Computed values

| Crystal | Space group | Case | Functional | Remark | Highest zone-center phonon frequency [cm⁻¹] | measured |
|---|---|---|---|---|---|---|
| BiSbOS2 | P4/nmm | - | MACE-MPA-0+D3(BJ) (machine-learned potential) | without LO-TO splitting | 511 | - |
| Ga3AlNSb3 | #25 | - | PBEsol | without LO-TO splitting | 343 | - |
| CoMn7 | #225 | - | HSE06 | doubtful; without LO-TO splitting | 258 | - |
| BaAs2P | C2/m | - | r2SCAN | without LO-TO splitting | 421 | - |
| CaBeZnTe3 | #156 | - | PET-MAD-S 1.6 (machine-learned potential) | without LO-TO splitting | 438 | - |
| Pb4S2SeTe | #160 | - | MACE-MPA-0 (machine-learned potential) | without LO-TO splitting | 238 | - |
| NiSn2 | Fm-3m | - | HISS | without LO-TO splitting | 173 | - |
| Sr2AlAsO6 | Fm-3m | +2% uniaxial strain along [111] | r²SCAN+D3(BJ)-ATM | without LO-TO splitting | 789 | - |
| LaMoN3 | #40 | using the YMoN3 cell parameters | PBEsol | without LO-TO splitting | 949 | - |
| Sc2AlTl | #225 | - | LDA | without LO-TO splitting | 246 | - |
| Ag2CdSnS4 | #6 | +3% uniaxial strain parallel to [100] | PET-OMat-S (machine-learned potential) | without LO-TO splitting | 321 | - |
| Hf2PbGeO8 | #65 | - | PBEsol | without LO-TO splitting | 756 | - |
| WMo2Cr | #216 | - | PBEsol | without LO-TO splitting | 258 | - |
| W3Fe | #65 | - | HISS | without LO-TO splitting | 268 | - |
| K3ScNb2O8 | #164 | - | r²SCAN+D3(BJ)-ATM | without LO-TO splitting | 905 | - |
| full-Heusler MnCo2Sn | - | +3% biaxial strain parallel to (001) | r2SCAN | without LO-TO splitting | 237 | - |
| Ga4AlBN6 | #146 | 8 GPa | r2SCAN | without LO-TO splitting | 833 | - |
| CaV2O6 | #12 | -0.5% uniaxial strain parallel to [001] | PBEsol | without LO-TO splitting | 994 | unstrained CaV2O6 (C2/m): highest zone-centre phonon = 958 cm⁻¹ (powder, Raman spectroscopy) |
| MoNiCu | #187 | - | HSE06 | without LO-TO splitting | 289 | - |
| MgCd2SeSTe | #8 | - | r2SCAN | without LO-TO splitting | 332 | - |
| Ca2Ga2Se5 | P-3m1 | - | r²SCAN+D3(BJ) | without LO-TO splitting | 337 | - |
| PbCd5S6 | #146 | - | HSE06 | without LO-TO splitting | 306 | - |
| CdNiSnSe4 | I-4 | - | PBEsol | not the ground state; without LO-TO splitting | 238 | - |
| Ti6O | P-31m | - | PBEsol | without LO-TO splitting | 516 | - |